2H-WS2 (P63/mmc), sheet, 5 layers | HSE06@PBE | calculated band gap: 1.61 eV [lab value: WS2 (2H monolayer, P63/mmc): optical gap 1.95 eV (monolayer, film, 280 K, photoluminescence)]
wurtzite aluminum monophosphide, (10-10)-oriented surface, 6.7 Å thin film | LAK | calculated band gap: 2.40 eV [lab value: bulk AlP (zincblende, F-43m): band gap 2.45 eV (298 K, indirect)]
TiTaSi4 (F222), (110)-oriented surface, 8.3 Å thin film | r2SCAN meta-GGA | calculated band gap: 0.00 eV
rhombohedral bismuth(III) iodide, freestanding sheet, thickness 1 layer | PBEsol+D3(BJ) | calculated band gap: 2.51 eV [lab value: BiI3 (6-layer polytype, R-3): band gap 2.8 eV (film, 1 layer, scanning tunnelling spectroscopy)]
Cs5AgSe2S (Cm) | r2SCAN meta-GGA | calculated band gap: 1.19 eV
Zn3CdO4 (P-43m) | PBE0 | calculated band gap: 2.54 eV [lab value: Zn3CdO4 (alloy, P63mc): band gap 2.46 eV (film, near-band-edge luminescence)]
α-PbO2-type titanium(IV) oxide | DFT (PBEsol) | calculated band gap: 2.59 eV [lab value: TiO2 (Pbcn): band gap 3.18 eV (powder, nanostructure, valence-loss EELS and UV-VIS diffuse reflectance)]
Zr3C2N (P-31m) | DFT (PBEsol) | calculated band gap: 0.00 eV
SnGe2Bi3Sb3Se12, sheet | DFT (PBEsol) | calculated band gap: 0.00 eV
TiVCN (P4/mmm), (110)-oriented surface, 8.3 Å thin film | DFT (PBEsol) | calculated band gap: 0.00 eV
B2 nickel monoaluminide, (110)-oriented surface, 12.3 Å thin film | PW91 | calculated band gap: 0.00 eV [lab value: bulk NiAl (CsCl structure, Pm-3m): band gap 0 eV (metallic, no gap)]
Nb2C (niobium hemicarbide), slab model of the (10-10) surface, t ≈ 8 Å, outermost Nb atoms replaced with Ta | WC | calculated band gap: 0.00 eV
InGa2AlAs4 (Cm) | HSE06@PBE | calculated band gap: 1.16 eV
wurtzite zinc monosulfide (P6_3mc), (10-10)-oriented surface, 6.6 Å thin film | DFT (PBE) | calculated band gap: 2.43 eV [lab value: bulk ZnS (P63mc): band gap 3.87 eV]
Ir2PdNiSi2Ge2 (Pm) | DFT-LDA | calculated band gap: 0.00 eV
Al3PAs2 (I-4m2), (100)-oriented surface, 6.0 Å thin film | HSE06@PBE | calculated band gap: 1.01 eV
Li2ClBr (P3m1) | HSE06 hybrid DFT | calculated band gap: 6.43 eV
Ga4AlP5 (R3m), (11-20)-oriented surface, 7.6 Å thin film | DFT-LDA | calculated band gap: 1.08 eV
Sr2ZrSnO6 (P4/m) | PBE0@PBE | calculated band gap: 5.94 eV
HfZrS4 (I-4m2), (100)-oriented surface, 7.6 Å thin film | HSE06@PBE | calculated band gap: 1.88 eV
CdSb-type zinc monoarsenide, (010)-oriented surface, 7.3 Å thin film | HSE06@PBE | calculated band gap: 1.66 eV [lab value: bulk ZnAs (Pbca): band gap 0.9 eV (diffuse reflectance)]
La2Zn6PbSi3 (P-6m2) | revTPSS | calculated band gap: 0.00 eV
wurtzite BeO (P63mc), (10-10) surface, 18.7 Å film | HSE06@PBE | calculated band gap: 7.38 eV [lab value: bulk BeO (P63mc): band gap 10.6 eV]
K2Ag2SiGeO6 (C2) | PBE0@PBE | calculated band gap: 3.41 eV